- CdSb2 (I4_1/amd): r²SCAN+rVV10 cell volume per atom 34.6 A^3/atom
- CuGaO3 (R-3): r²SCAN cell volume per atom 9.6 A^3/atom
- ordered ZnTe0.5S0.5 (Pna2_1): r²SCAN+rVV10 cell volume per atom 23.4 A^3/atom
- CuIr2O5 (P2/m), treated as non-magnetic: r²SCAN cell volume per atom 11.0 A^3/atom
- BaLa3As3S (P63/mmc): r²SCAN cell volume per atom 30.2 A^3/atom
- CCo3Cr3 (Fd-3m): r²SCAN cell volume per atom 11.1 A^3/atom
- PtRh2Se5 (P-1): r²SCAN+rVV10 cell volume per atom 19.2 A^3/atom
- O16Ti3V10 (P1): r²SCAN+U cell volume per atom 10.7 A^3/atom
- BeO (F-43m): r²SCAN cell volume per atom 6.8 A^3/atom [measured: BeO (P63mc): volume 6.90 Å³/atom (diffraction)]
- AgInSe4Zn2 (P3m1): r²SCAN+rVV10 cell volume per atom 22.6 A^3/atom
- BaZnO (I4/mmm): r²SCAN cell volume per atom 19.1 A^3/atom
- NaPbSmO4 (P4122): HSE cell volume per atom 16.1 A^3/atom
- B24Sc2TiZr9 (P6/mmm): r²SCAN cell volume per atom 10.1 A^3/atom
- PdTe2 (Pa-3): r²SCAN cell volume per atom 24.7 A^3/atom [measured: PdTe2 (P-3m1): volume 23.90 Å³/atom (113 K, diffraction)]
- CoKNiSe2 (C222): r²SCAN cell volume per atom 20.8 A^3/atom
- LiZr2S3 (P63/mmc): r²SCAN cell volume per atom 17.7 A^3/atom
- MnP-type PRu: r²SCAN+rVV10 cell volume per atom 13.4 A^3/atom
- NiPSb (Cc): r²SCAN cell volume per atom 18.9 A^3/atom
- In2SbTe5 (P-3m1): r²SCAN+rVV10 cell volume per atom 34.5 A^3/atom
- GeMn5O12 (Cmmm): r²SCAN+U cell volume per atom 9.3 A^3/atom
- Hf11N12 (R-3m): r²SCAN cell volume per atom 12.0 A^3/atom
- Ag3SiZr (P4/m): r²SCAN cell volume per atom 18.5 A^3/atom
- SiTe4 (P-4): r²SCAN cell volume per atom 36.8 A^3/atom
- Mg2NiP2 (Cmmm): r²SCAN+rVV10 cell volume per atom 16.2 A^3/atom